RbKCl2F2 (I4mm, tetragonal) by DFT (r2SCAN) => V/N 23 A^3/atom
BaBeBr4 (Pnna, orthorhombic) by r²SCAN+rVV10 => V/N 30 A^3/atom
C18H8B2N4O4 (P-1, triclinic) by r²SCAN+rVV10 => V/N 11 A^3/atom; vs experiment: volume = 11.64 Å³/atom (173 K, diffraction)
Ni3VTe2S2 (Cmm2, orthorhombic) by DFT (r2SCAN) => V/N 20 A^3/atom
Y3Cu2Ge4 (C2/m, monoclinic) by DFT (r2SCAN) => V/N 20 A^3/atom
CuSbO3F (P-1, triclinic) by r²SCAN+U => V/N 12 A^3/atom
C6H12N2O7Te (P-1, triclinic) by r²SCAN+rVV10 => V/N 9 A^3/atom; vs experiment: volume = 9.31 Å³/atom (120 K, diffraction)
V2Rh5Pt5 (C2/m) by DFT (r2SCAN) => V/N 14 A^3/atom
Ba3Ce2ZrAs6 (C2/m) by r²SCAN+rVV10 => V/N 29 A^3/atom
Cs2CuICl6 (I4/mmm, tetragonal) by r²SCAN+rVV10 => V/N 31 A^3/atom
Cs3Y2ThS6 (C2/m, monoclinic) by r²SCAN+rVV10 => V/N 29 A^3/atom
La2GeAs (Cmcm, orthorhombic) by r²SCAN+rVV10 => V/N 28 A^3/atom